DFT results

formula  space group  case  experiment  method  remark  hole effective mass (harmonic mean over directions) [m_0]
Ba2N6BrF  Pm  -  -  DFT-r2SCAN  doubtful  5.866
TiSiC2  P63mc  -  -  mBJ  -  1.686
BaSrSbBr  R3m  -  -  TASK  -  0.891
delafossite CuAlO2  R-3m  +2% uniaxial strain along [0001], other dimensions held  unstrained CuAlO2 (delafossite 3R, R-3m): hole mass = 0.6 m_e (single crystal, in the basal plane, 300 K, ARPES)  DFT-HSE06  doubtful: two programs disagree under PBEsol  2.796
BaScO6I  P312  -  -  DFT-PBEsol  doubtful  1.527
C6Br8O4  P-1  at a pressure of 3 GPa  -  DFT (LDA)  doubtful  1.398
Mg2SnSiN4  I-4  -  -  DFT-r2SCAN  -  1.100
tetragonal SrTiO3  -  at a pressure of 3 GPa  -  DFT-PBEsol  doubtful  1.501